At the EAM (force field) level, Ti₃Cu₄ (I4/mmm, #139) (remark: doubtful: it relaxed to a cell whose proportions differ from the given one's by over 8%) shows a volume per atom of 14.4 Å³ per atom. Experiment gives it a volume of 13.86 Å³/atom (diffraction).